Ga₂InBP₄ in R3m, (0001) in-plane biaxial strain of -0.5%
functional: GFN1-xTB (tight binding)
ΔE vs. the undeformed cell: 0.502 meV atom⁻¹
mean in-plane stress (negative in compression): -0.778 GPa

MgBiO3 in R3
functional: DFT-PBEsol
lowest optical phonon frequency at Γ (imaginary shown as negative): 101.1 cm^-1
⟨ε_∞⟩: 5.855
static refractive index n(0) averaged over directions: 2.420

CuPt₂Y in P4/mmm, in the unit cell of YPt₂Pd
functional: DFT-PBEsol
basal-plane resistivity scaling figure of merit (ρ_0λ): 23.92 10⁻¹⁶ Ω m²
ρ_0λ along c: 22.05 10⁻¹⁶ Ω m²

Co₃YB₂ in P6/mmm
functional: DFT-PBEsol
room-temperature resistivity: 14.3 μΩ-cm

MgGaAlSeS2Te in P1
functional: DFT-PBEsol
total (electronic + ionic) dielectric constant: 9.3

Ca₃SrGe₄ in Cm, uniaxial strain ε = +1% along [100]
functional: PET-OMAD-S (machine-learned potential)
mean atomic volume: 25.2 Å³/atom

AuAgRbKCs₂P₂ in P1
functional: SevenNet-l3i5 (machine-learned potential)
mean atomic volume: 34.1 Å³/atom

β-V₂Mg₂O₇, uniaxial ε_[100] = +1.6%, ε_⊥ = 0
functional: DFT (r2SCAN)
ΔE vs. the undeformed cell: 1.599 meV atom⁻¹
applied uniaxial stress (σ > 0 for tension): 2.640 GPa

AlTe in R-3m, -1.5% biaxial strain in the (0001) plane
functional: rev-vdW-DF2
mean atomic volume: 30.8 Å³/atom

Nb3Cr in P4/mmm
functional: DFT-PBEsol
stiffness matrix element C13: 144.0 GPa
stiffness matrix element C33: 285.1 GPa
stiffness matrix element C44: 22.55 GPa
Poisson's ratio (Hill): 0.416
isotropic aggregate V_P: 5.311 km/s
speed of sound (shear waves, polycrystal): 2.014 km/s

TaRhPtZn in I-4m2
functional: hybrid DFT (HSE06)
stiffness matrix element C33: 399.5 GPa
stiffness matrix element C44: 106.7 GPa
Poisson's ratio (Hill): 0.329

Mg2In2Br5Cl in I4/mmm
functional: DFT (r2SCAN)
calculated bandgap: 3.40 eV

SnRhTi in P6₃/mmc
functional: DFT-PBEsol
basal-plane resistivity scaling figure of merit (ρ_0λ): 19.24 10⁻¹⁶ Ω m²
ρ_0λ along c: 4.936 10⁻¹⁶ Ω m²
Poisson's ratio (Hill): 0.362
isotropic aggregate V_P: 5.108 km/s
speed of sound (shear waves, polycrystal): 2.377 km/s
Debye temperature from elastic constants: 313.6 K

CdMgSi₂As₄ in I4̄
functional: mTASK
calculated bandgap: 2.41 eV

Na₂K₂SeTe in P4mm
functional: hybrid DFT (HSE06)
calculated direct gap E_g,dir: 2.745 eV

RuTa₂ in Fmmm
functional: DFT (LDA)
calculated bandgap: 0.00 eV

Ti₂Na₂O₅ in C2/m
functional: DFT (r2SCAN)
average Na-site bond length (3 nearest neighbors): 2.300 Å

BaAuIn3 in I4mm, -2% biaxial strain in the (110) plane
functional: hybrid DFT (HSE06)
mean atomic volume: 27.5 Å³/atom

Sn₂STe in R3̄m, in the unit cell of Pb₂STe
functional: hybrid DFT (HSE06)
calculated direct gap E_g,dir: 0.295 eV

TiPdGe in P-6m2
functional: DFT (LDA)
calculated bandgap: 0.00 eV

gamma-Mg₂GeO₄, (001) in-plane biaxial strain of -2%
functional: DFT (LDA)
mean atomic volume: 9.5 Å³/atom
observed: unstrained Mg2GeO4 (Fd-3m): volume = 10.01 Å³/atom (diffraction)

NbBaB₄ in Cmmm
functional: DFT (r2SCAN)
density of states within about 0.4 eV of the Fermi energy: 0.263 states/eV per atom
maximum zone-centre vibrational frequency of the computational cell: 741.3 cm^-1

L10 IrNb, (110) in-plane biaxial strain of +1.6%
functional: N12
mean atomic volume: 15.8 Å³/atom
observed: unstrained IrNb (P4/mmm): volume = 15.65 Å³/atom (diffraction)

Al₂AgCo₂ in Cm
functional: optB86b-vdW
magnetic moment per atom: 0.30 μB/atom